InB4PSb4 (I-4)
functional: PET-MAD-S 1.6 (machine-learned potential)
remark: without LO-TO splitting
highest Γ-point phonon frequency: 620 cm⁻¹

Ni4Fe (Immm, no. 71), ε_biax = -1.5% in the (100) plane
functional: PET-OMat-S (machine-learned potential)
V/N: 10.7 A^3/atom

MoTaNb2 (Pmmm, no. 47)
functional: DFT (PBEsol)
B0: 213 GPa

PbAs2Te4 (R-3m, no. 166)
functional: r2SCAN+rVV10
electron effective mass m*: 0.12 m_e

Nb3Ta3As3Sb2P (C2, no. 5)
functional: HSE06 hybrid DFT
calculated energy band gap: 0.00 eV

HfZrTaCu (I4/mmm)
functional: HSE06 hybrid DFT
calculated energy band gap: 0.00 eV

AuZnCa2N (P4/mmm, no. 123)
functional: r2SCAN meta-GGA
heat of formation: -0.66 eV atom⁻¹

BaZnO2 (barium zincate) (P3121, no. 152), uniaxial strain ∥ [0001]: -2.4%
functional: DFT (PBEsol)
V/N: 16.3 A^3/atom
expt.: unstrained BaZnO2 (P3121): volume 16.84 Å³/atom (diffraction)

W2O2ClF5 (C2/m, no. 12)
functional: HSE06 hybrid DFT
calculated energy band gap: 0.00 eV

Ba2SrPbSe4 (P2/m), +2.25% biaxial strain in the (001) plane
functional: DFT-LDA
elastic strain energy: 6.435 meV/atom
direction-averaged in-plane stress σip (positive for tension): 1.427 GPa

Si3CSn2 (Imm2, no. 44)
functional: HSE06 hybrid DFT
B0: 90 GPa

AlPO4 (I-4)
functional: GW (G0W0@LDA)
calculated energy band gap: 9.03 eV
expt.: AlPO4 (phase not stated): optical gap 8.1 eV